We ran r²SCAN with HSE06 band edges on Fe on Hf's site in HfZrO4 (Cmmm) and found that its (+/0) defect level above the top of the valence band is 1.19 eV and its (0/-) defect level above the top of the valence band is 1.34 eV. When Au4Sr (#139) is calculated with r2SCAN meta-GGA, the magnitude of C_Q(Au) is 241 MHz and the highest ν_NQR(Au) is 121 MHz. We ran r²SCAN + spin-orbit coupling on lead carbodiimide (#62) and found that its undoped conductivity σ along lattice vector a divided by scattering time τ at 900 K is 0.00024 ×10¹⁸ per Ω m s, its intrinsic b-axis conductivity normalised by the relaxation time τ at 900 K is 0.00011 ×10¹⁸ per Ω m s and its undoped conductivity σ along lattice vector c divided by scattering time τ at 900 K is 0.00012 ×10¹⁸ per Ω m s. We ran r2SCAN meta-GGA on AuNiY2 (#11) and found that its magnitude of C_Q(Au) is 263 MHz and its highest ν_NQR(Au) is 140 MHz. We ran r2SCAN meta-GGA on the a-Al2O3/Ge insulator-semiconductor interface (remark: a learned potential made the glass; this method failed its lab check) and found that its insulator mass density ρ is 3.015 g/cc and its insulator ε_∞ is 2.713. We ran r²SCAN + spin-orbit coupling on PdNi5Fe6 (#65) and found that its m_L(Pd) with spins along the c direction is 0.028 μ_B and its m_orb(Pd) for M ∥ b is 0.028 μ_B. When indium(I) fluoride (#176) is calculated with r²SCAN+rVV10 shifted to the HSE06 gap, the direct absorption coefficient at 589 nm is 32 per μm. We ran GW (G0W0 from r²SCAN) on ScCuS2 (#156) and found that its computed minimum direct energy gap is 2.78 eV, its computed fundamental gap including spin–orbit effects is 2.00 eV and its computed smallest same-k valence-to-conduction gap with SOC is 2.77 eV. When ScCuS2 (P3m1) is measured, the smallest direct gap is 2.3 eV (optical absorption) and the band gap is 2.05 eV (powder, diffuse reflection spectroscopy). When a rhombohedral GeSb2Te4(0001)/c-BN(110) stack is calculated with r²SCAN+rVV10 with HSE06 band edges (remark: this method missed its lab check), the conduction band offset of GeSb2Te4 with respect to BN is -2.31 eV. We ran HSE06 + spin-orbit coupling on positive charge carriers (holes) in ScGe2TaO8 (#119) and found that its largest ratio of power factor to scattering time at 300 K is 25 ×10¹⁰ W/(m K² s), its largest ratio of power factor to scattering time at 600 K is 47 ×10¹⁰ W/(m K² s) and its largest ratio of power factor to scattering time at 900 K is 56 ×10¹⁰ W/(m K² s). When the 193Ir Mössbauer spectrum of IrCoMn4Si2 (#115) is calculated with r2SCAN meta-GGA, the electric quadrupole splitting at the iridium nucleus is -0.90 mm/s, the electric field gradient V_zz at Ir is -5.84 ×10²¹ V/m² and the EFG asymmetry (Ir) is 0.00. When Fe5MnV6 (#71) is calculated with r²SCAN + spin-orbit coupling, the m_orb(Mn) for M ∥ a is 0.012 μ_B and the m_orb(Mn) for M ∥ b is 0.012 μ_B. When CuB2S4O16 (#2) (calculated at 300 K) is calculated with r2SCAN meta-GGA, the upper cut-off frequency enclosing 90% of the integrated spectral thermal conductivity κ(ω) is 298 cm^-1. When Sn3AuIr4La2 (#115) is calculated with r2SCAN meta-GGA, the electric field gradient V_zz at Au is -2.32 ×10²¹ V/m² and the EFG asymmetry (Au) is 0.00. We ran r2SCAN meta-GGA on GaIn3O6 (#206) (calculated at 600 K) and found that its median phonon MFP for thermal transport is 31 nm, its median phonon group velocity (heat-carrying modes) is 3.1 km s⁻¹ and its κ-weighted median phonon relaxation time is 8.5 ps. We ran r2SCAN meta-GGA on the 189Os Mössbauer spectrum of Os3UB2 (#191) and found that its Os IS (vs. 189Ir source) is -0.17 mm/s. When In3Au2 (#194) is calculated with r2SCAN meta-GGA, the electric field gradient V_zz at Au is -12.5 ×10²¹ V/m², the EFG asymmetry (Au) is 0.00, the magnitude of C_Q(Au) is 166 MHz and the highest ν_NQR(Au) is 82.8 MHz. We ran r2SCAN meta-GGA on RuSrTeO6 (#149) and found that its 1D u_rms(Sr) at 298 K is 0.089 Å, its 1D u_rms(Ru) at 298 K is 0.070 Å, its 1D u_rms(Te) at 298 K is 0.070 Å and its 1D u_rms(O) at 298 K is 0.093 Å. We ran r²SCAN+rVV10 on C16H18AuCl2NO2 (#2) and found that its magnitude of C_Q(Au) is 538 MHz and its highest ν_NQR(Au) is 276 MHz. We ran r2SCAN meta-GGA on Al4IrCoY2 (#38) and found that its magnitude of C_Q(Ir) is 139 MHz and its highest ν_NQR(Ir) is 69.8 MHz. When Sn2AuSb2 (#55) is calculated with r²SCAN+rVV10, the electric field gradient V_zz at Au is -6.02 ×10²¹ V/m², the EFG asymmetry (Au) is 0.71, the magnitude of C_Q(Au) is 79.6 MHz and the highest ν_NQR(Au) is 43.0 MHz. We ran r2SCAN meta-GGA on a-(PbO)0.318(Bi2O3)0.136(TiO2)0.148(TeO2)0.398 (remark: a learned potential made the glass) and found that its ε_s is 26.100. We ran r²SCAN + spin-orbit coupling on C28H32Cl2MnN8O2 (#2) and found that its magnetocrystalline anisotropy constant is 0.0035 MJ/m³ and its magneto-crystalline anisotropy energy E_MCA is 0.016 meV per magnetic atom. When AuNaGeTe3 (#11) is calculated with r²SCAN+rVV10, the magnitude of C_Q(Au) is 353 MHz and the highest ν_NQR(Au) is 178 MHz. When delafossite CuFeO2 (R-3m) is calculated with HSE06+D3, the computed minimum direct energy gap is 1.82 eV. When a Br atom occupying an O lattice site in IGZO (#160) (Wyckoff site 3a, (x, y, z) = (0, 0, 0.36), atomic chemical potentials minimizing the defect formation energy) is calculated with r²SCAN with HSE06 band edges (remark: further charges may be stable), the formation energy ΔE_f with the Fermi level at the center of the bandgap is 0.31 eV. When Ga6Au3Ca2 (#189) is calculated with r2SCAN meta-GGA, the electric field gradient V_zz at Au is -13.7 ×10²¹ V/m² and the EFG asymmetry (Au) is 0.56. When Sr2CrSnO6 (C2/m) is calculated with r²SCAN + spin-orbit coupling, the magnetocrystalline anisotropy constant is 0.016 MJ/m³ and the magneto-crystalline anisotropy energy E_MCA is 0.012 meV per magnetic atom. When Au2RhBa8 (#12) is calculated with r²SCAN+rVV10, the DOS at E_F is 0.74 per eV per atom and the γ_bare is 19.2 mJ/(mol K²). When RuCrV (#129) is calculated with r²SCAN + spin-orbit coupling, the m_L(Cr) with spins along the c direction is -0.007 μ_B, the m_L(Ru) with spins along the c direction is 0.021 μ_B, the m_orb(Cr) for M ∥ a is -0.003 μ_B and the m_orb(Ru) for M ∥ a is 0.020 μ_B. When Ru4FeTi5 (#123) is calculated with r²SCAN + spin-orbit coupling, the m_L(Fe) with spins along the c direction is 0.023 μ_B and the m_orb(Fe) for M ∥ a is 0.023 μ_B. We ran r2SCAN meta-GGA on terbium oxide chloride (#129) and found that its percent of the area under the Raman spectrum due to the strongest band is 34.